Within DFT-LDA, Cs2HF (R-3m) (+2.4% [0001] uniaxial strain, lateral dimensions fixed) (remark: doubtful) is found to have a lowest ω_opt(Γ) (< 0 if imaginary) of 43.83 1/cm.
SnCdZr4C2 (P-6m2) was studied in SevenNet-l3i5 (machine-learned potential), where its lowest ω_opt(Γ) (< 0 if imaginary) equals 48.90 1/cm.
VWSi (I4mm) was studied in PET-OMat-S (machine-learned potential), where its lowest ω_opt(Γ) (< 0 if imaginary) equals 193.6 1/cm.
Within GFN1-xTB (tight binding), a sheet of MoSSe (+1.2% biaxial strain in its plane) is found to have a lowest ω_opt(Γ) (< 0 if imaginary) of 94.76 1/cm.
SiGe (Cm) (at 0.5 GPa) was studied in DFT (PBEsol), where its lowest ω_opt(Γ) (< 0 if imaginary) equals 85.26 1/cm.
L10 GaTi (P4/mmm) (+1.2% uniaxial strain parallel to [001]) was studied in DFT (PBEsol), where its lowest ω_opt(Γ) (< 0 if imaginary) equals 195.8 1/cm.
Within DFT (PBE), ordered Ta0.5Nb0.5C (R-3m) (+1.5% biaxial strain parallel to (0001)) is found to have a lowest ω_opt(Γ) (< 0 if imaginary) of 92.86 1/cm.
Within PET-MAD-S 1.6 (machine-learned potential), HfTi5CN5 (Cm) is found to have a lowest ω_opt(Γ) (< 0 if imaginary) of 132.1 1/cm.
Within DFT (PBEsol), perovskite KMgF3 (Pm-3m) (-1.5% uniaxial strain along [110]) is found to have a lowest ω_opt(Γ) (< 0 if imaginary) of 143.8 1/cm, an orientationally averaged electronic relative permittivity εr,∞ of 2.101 and a direction-averaged n(0) of 1.449. Measurements on unstrained KMgF3 (Pm-3m) find an electronic permittivity of 1.85 (single crystal, infrared reflectivity at room temperature) and a refractive index of 1.392 (at 589 nm).
CSi3 (R-3m) was studied in PET-OMAD-S (machine-learned potential), where its lowest ω_opt(Γ) (< 0 if imaginary) equals -84.31 1/cm.
Within DFT (PBEsol), ordered Ge0.625Si0.375 (P3m1) (-2.4% [11-20] uniaxial strain, lateral dimensions fixed) is found to have a lowest ω_opt(Γ) (< 0 if imaginary) of 50.36 1/cm.
Within PET-OMat-S (machine-learned potential), Pb2Si3C5 (Cm) is found to have a lowest ω_opt(Γ) (< 0 if imaginary) of 78.53 1/cm.
CsCaH3 (cesium calcium hydride) (Pm-3m) (+2% (111) biaxial strain, out-of-plane dimension fixed) was studied in DFT-LDA, where its lowest ω_opt(Γ) (< 0 if imaginary) equals 110.0 1/cm, its orientationally averaged electronic relative permittivity εr,∞ equals 3.751, its direction-averaged n(0) equals 1.937 and its refractive index difference ne − no equals 0.003.
Al5GaN6 (P31m) (-1% biaxial strain parallel to (11-20)) was studied in DFT (PBE), where its lowest ω_opt(Γ) (< 0 if imaginary) equals 202.0 1/cm, its orientationally averaged electronic relative permittivity εr,∞ equals 4.706 and its direction-averaged n(0) equals 2.169.
gamma-lithium metaborate (-0.5% uniaxial strain parallel to [001]) was studied in DFT (PBEsol), where its lowest ω_opt(Γ) (< 0 if imaginary) equals 301.4 1/cm, its orientationally averaged electronic relative permittivity εr,∞ equals 2.969, its direction-averaged n(0) equals 1.723 and its refractive index difference ne − no equals 0.019.
montroydite (mercury(II) oxide) (Pnma) (under +2.25% shear between [001] and [100]) was studied in PBE+D3(BJ), where its lowest ω_opt(Γ) (< 0 if imaginary) equals 35.71 1/cm, its orientationally averaged electronic relative permittivity εr,∞ equals 6.161 and its direction-averaged n(0) equals 2.482. When unstrained HgO (montroydite, orthorhombic, Pnma) is measured, the refractive index is 2.5 (at 589 nm, single value).
Within GFN1-xTB (tight binding), willemite-II silicon nitride (I-43d) (under 8 GPa) is found to have a lowest ω_opt(Γ) (< 0 if imaginary) of 230.7 1/cm.
Within MACE-MPA-0 (machine-learned potential), InAgLi2 (F-43m) is found to have a lowest ω_opt(Γ) (< 0 if imaginary) of 107.3 1/cm.
TeSe (P4/mmm) was studied in PET-OMAD-S (machine-learned potential), where its lowest ω_opt(Γ) (< 0 if imaginary) equals 94.69 1/cm.
Within PET-OMAD-S (machine-learned potential), WMoMgBaO8 (I-4) is found to have a lowest ω_opt(Γ) (< 0 if imaginary) of -129.6 1/cm.
Within PET-OMat-S (machine-learned potential), PbSi7C8 (P3m1) is found to have a lowest ω_opt(Γ) (< 0 if imaginary) of 56.84 1/cm.
Within MACE-MPA-0 (machine-learned potential), Ru5Pt (P-3m1) is found to have a lowest ω_opt(Γ) (< 0 if imaginary) of 63.51 1/cm.
Within DFT (PBE), HCdOBr (P63mc) (cell parameters taken from HCdOCl) is found to have a lowest ω_opt(Γ) (< 0 if imaginary) of 29.46 1/cm, an orientationally averaged electronic relative permittivity εr,∞ of 4.184 and a direction-averaged n(0) of 2.046.
A 2D sheet of Bi2Te3 (bismuth telluride) was studied in PET-OMat-S+D3(BJ) (machine-learned potential), where its lowest ω_opt(Γ) (< 0 if imaginary) equals 36.49 1/cm.
Within DFT (PBEsol), TaSiC2 (P3m1) is found to have a lowest ω_opt(Γ) (< 0 if imaginary) of 62.62 1/cm.
Within SevenNet-0 (machine-learned potential), GeSn2N4 (R3m) is found to have a lowest ω_opt(Γ) (< 0 if imaginary) of 84.93 1/cm.
ordered Ga0.2Al0.8As (R3m) was studied in DFT (PBEsol), where its lowest ω_opt(Γ) (< 0 if imaginary) equals 46.64 1/cm.
Within r2SCAN meta-GGA, tetragonal titanium hydride is found to have a lowest ω_opt(Γ) (< 0 if imaginary) of 1081 1/cm.
K2PbSnI6 (P4/mmm) was studied in PET-MAD-S 1.6 (machine-learned potential), where its lowest ω_opt(Γ) (< 0 if imaginary) equals -51.81 1/cm.
Zn3Cu2O5 (Imm2) was studied in SevenNet-l3i5 (machine-learned potential), where its lowest ω_opt(Γ) (< 0 if imaginary) equals 48.60 1/cm.
Within DFT (PBE), ordered Sn0.125Si0.375Ge0.5 (Amm2) is found to have a lowest ω_opt(Γ) (< 0 if imaginary) of 40.64 1/cm.
Pt2ZnSn (F-43m) was studied in PET-OMAD-S (machine-learned potential), where its lowest ω_opt(Γ) (< 0 if imaginary) equals 94.25 1/cm.